According to HSE06@PBE, a monoclinic Al2 O7 Si2(001) slab in C2/c (4.4 Å film) has an ionization potential of 7.67 eV.
According to LDA, a trigonal As1 Ga1 In1 Sb1(11-20) slab in P3m1 (8.7 Å film) has an ionization potential of 5.09 eV.
At the LDA level, the (11-20) facet of rhombohedral magnesium silicon nitride (MgSiN2) in R-3m (7.1 Å film) shows an ionization potential of 4.43 eV.
According to HSE06, an atomically thin sheet of Al2 Se1 Te1 (remark: doubtful) has an ionization potential of 6.01 eV.
According to PBEsol, the (100) surface of InGaSb2 in Pmn21 (6.7 Å film) has an ionization potential of 4.91 eV.
At the PBEsol level, the (100) facet of orthorhombic zirconium diselenide (ZrSe2) in Pca2_1 (13.3 Å film) shows an ionization potential of 4.10 eV. In the lab, ZrSe2 (P-3m1) shows an ionisation energy of 6.12 eV (single crystal, (001) face, photoemission).
At the PBE+D3(BJ) level, a monoclinic Ge1 N4 Si2(010) slab in P2_1/m (5.9 Å film) shows an ionization potential of 6.20 eV.
At the HSE06@PBE level, a monoclinic B2 Ba2 Ca1 O6(100) slab in C2/m (8.4 Å film) shows an ionization potential of 5.31 eV.